Computed values

As1 Li1 Se2 (R-3m, #166) / PET-OMat-S (machine-learned potential) / volume: 21 Å³/atom [lab value: As1 Li1 Se2 (Cc): volume 21.74 Å³/atom (100 K, diffraction)]
bct Sn (I4/mmm, #139) / r2SCAN meta-GGA / volume: 27 Å³/atom [lab value: volume 29.51 Å³/atom (diffraction)]